Calculated properties

* Ti5V7 (P-3m1): MEAM (force field) B_0 146 GPa
* Hf3CaN4 (#194): SevenNet-l3i5 (machine-learned potential) B_0 204 GPa
* Hg2MgS3 (#8): PET-MAD-S 1.6 (machine-learned potential) B_0 56 GPa
* ordered PbS0.5Se0.5 (#65): PBEsol B_0 57 GPa
* Ni2Co2W3NbGe4 (#6): SevenNet-0 (machine-learned potential) B_0 211 GPa
* Hf3TiPt6Ni6 (Fmm2): MACE-MPA-0 (machine-learned potential) B_0 217 GPa
* ZnAgPtSc (#216): PBEsol B_0 135 GPa
* CuAgZnBr4 (P222): PBEsol B_0 22 GPa
* Cs2Li2CdHgSe4 (C222): r2SCAN B_0 24 GPa
* WPt5 (Cmmm): PET-OMat-S (machine-learned potential) B_0 250 GPa
* W2TaZrC4 (#11): PET-OMAD-S (machine-learned potential) B_0 298 GPa
* RuSn5Pb3 (P-62m): r2SCAN B_0 54 GPa
* Mo3Ti4 (#166): PBEsol B_0 176 GPa
* MnPt8 (I4/mmm): PET-OMat-S (machine-learned potential) B_0 209 GPa
* Zr6C3N2 (#12): PBEsol B_0 209 GPa
* zinc silicon diphosphide (ZnSiP2) (#5): HSE06 B_0 93 GPa; vs measured: ZnSiP2 (I-42d): bulk modulus 97.5 GPa (powder)
* Cu6Co3Ti2Zr (#69): PBEsol B_0 180 GPa
* Ga4CdO7 (#15): GFN1-xTB (tight binding) B_0 47 GPa
* IrMn3Ti4 (#47): r2SCAN (remark: doubtful) B_0 149 GPa
* BaMoO4 (P21/m): PET-MAD-S 1.6 (machine-learned potential) B_0 40 GPa; vs measured: BaMoO4 (scheelite, I41/a): bulk modulus 56 GPa (high-pressure synchrotron powder X-ray diffraction)
* La3CoAl3Sn2 (P-62m): MACE-MPA-0 (machine-learned potential) B_0 59 GPa
* CoLa2SrBaTe2O12 (#146): MACE-MPA-0 (machine-learned potential) B_0 96 GPa
* CoSmGe (#62): MACE-MPA-0 (machine-learned potential) B_0 98 GPa
* Nb2In5 (P4/mbm): PBEsol B_0 104 GPa
* Al2AuTi (#123): HSE06 B_0 136 GPa
* Ge7C (#25): PBEsol B_0 81 GPa
* Ni2Ru3Mo (#38): PET-OMat-S (machine-learned potential) B_0 250 GPa
* ZnCa5O6 (#12): rigid-ion Morse (force field) B_0 123 GPa
* Mo4TaCN4 (#156): PBEsol B_0 374 GPa
* HgPbSSe (#156): PET-MAD-S 1.6 (machine-learned potential) B_0 43 GPa
* CaCu3 (R-3m): PET-MAD-S 1.6 (machine-learned potential) B_0 65 GPa
* Zr2N (#164): r2SCAN B_0 153 GPa